When low clinoenstatite MgSiO3 (under uniaxial strain of +2.4% in the [100] direction) is calculated with GGA-PBEsol, the d_max from O to its first coordination shell is 1.694 Å and the strain averaged over the two transverse directions is -0.740 %.
We ran GGA-PBE on NaBiO2 [P4mm, tetragonal] (under an applied pressure of 2.5 GPa) and found that its volume per atom is 15.3 Å³/atom. Measurements on NaBiO2 (C2/c) at ambient pressure find a volume of 15.60 Å³/atom (diffraction).
We ran PET-OMat-S (machine-learned potential) on Sc2AsPO8 [I-4m2, tetragonal] (-0.75% equibiaxial strain in (001)) and found that its ΔE vs. the undeformed cell is 0.912 meV/atom and its ⟨σ_∥⟩ (tension positive) is -1.719 GPa.
We ran GGA-PBEsol on 2H-CuInO2 [P63/mmc] (+3% uniaxial strain along [0001]) and found that its wavenumber of the lowest-lying optical phonon at the Brillouin zone centre (negative if imaginary) is 42.76 cm-1.
We ran GGA-PBE on ScCa2TaO6 [Pmm2, orthorhombic] (remark: doubtful) and found that its harmonic mean of the directional hole effective masses is 1.596 mₑ.
When Zr4VCr2N7 [C2/m, monoclinic] is calculated with GGA-PBEsol, the mean bond length between the Zr site and its 6 nearest neighbours is 2.219 Å.
When In5ScN6 [P31m, trigonal] is calculated with PET-OMat-S+D3(BJ) (machine-learned potential) (remark: without LO-TO splitting), the ω_max(Γ) is 583 cm-1.
When Mg4Ta2S9 [P-3c1, trigonal] is calculated with GGA-PBEsol, the harmonic mean of the directional hole effective masses is 0.547 mₑ.
When Na2HgI4 [I-4, tetragonal] (-2% equibiaxial strain in (001)) is calculated with HSE06@PBE, the calculated E_g is 3.19 eV.
We ran r2SCAN+rVV10 on SbTaAs2F2 [P-6m2, hexagonal] and found that its calculated E_g is 0.00 eV.
When HfZr4CN4 [R-3m, rhombohedral] is calculated with LDA, the length of lattice vector a is 3.212 Å, the lattice parameter c is 39.35 Å, the mass density is 8.664 g cm⁻³, the avg. NN distance r_NN is 2.257 Å, the minimum distance from Zr to its nearest neighbors is 2.258 Å and the d_max from Zr to its first coordination shell is 2.300 Å.
When Sc4InAl2N7 [R3m, rhombohedral] is calculated with GGA-PBE, the E_form is -1.31 eV atom⁻¹.
We ran LDA on BAl5N5P [P3m1, trigonal] (under uniaxial strain of +1.6% in the [0001] direction) and found that its volume per atom is 10.7 Å³/atom.
When Sn5Si9 [R3m, rhombohedral] is calculated with MACE-MPA-0 (machine-learned potential), the K_0 is 72 GPa.
We ran GGA-PBEsol on PdCo2RuGe2 [P-6m2, hexagonal] (under an applied pressure of 5 GPa) and found that its density of states within about 0.2 eV of the Fermi energy is 1.189 states/eV per atom, its spin polarisation in the vicinity of the Fermi level is -43.57 % and its maximum atom-resolved spin moment is 0.888 Bohr magnetons.
When WMo2ReS8 [P3m1, trigonal] is calculated with GGA-PBE, the net spin moment is 0.02 μB/atom.
When AgHg2GaS4 [Pmn21] is calculated with GGA-PBE (remark: doubtful: it includes the strain energy of another functional's geometry), the E_form is -0.31 eV atom⁻¹.
When ordered Ba0.5Ca0.5TiO3 [P4mm, tetragonal] (+1.5% equibiaxial strain in (001)) is calculated with HSEsol, the calculated E_g is 3.15 eV.
When BN [P-6m2, hexagonal] (initially P-6m2) is calculated with rev-vdW-DF2, the length of lattice vector a is 2.511 Å, the lattice parameter c is 6.477 Å, the mass density is 2.331 g cm⁻³, the avg. NN distance r_NN is 1.449 Å and the smallest separation between any boron atom and another atom is 1.449 Å. Measurements on BN (P-6m2) find a = 2.504, c = 6.661 Å (α, hexagonal). Measurements on BN (zincblende, F-43m) find a density of 3.45 g/cm³ (298 K).
We ran MACE-MPA-0 (machine-learned potential) on TiTaNb2Ru4 [Amm2, orthorhombic] and found that its K_0 is 216 GPa.
We ran rSCAN on InGaAlAs3 [P3m1, trigonal] and found that its E_form is -0.47 eV atom⁻¹.
When ordered In0.25Ga0.75Te0.5Se0.5 [P3m1, trigonal] (-1% equibiaxial strain in (0001)) is calculated with r2SCAN+rVV10, the calculated smallest direct gap is 0.834 eV.
We ran vdW-DF-cx on TiCrN2 [P3m1, trigonal] (under uniaxial strain of -0.75% in the [0001] direction) and found that its calculated E_g is 0.00 eV.
When ordered GaSb0.25P0.75 [P-43m, cubic] is calculated with SCAN (remark: doubtful: it includes the strain energy of another functional's geometry), the E_form is -0.32 eV atom⁻¹.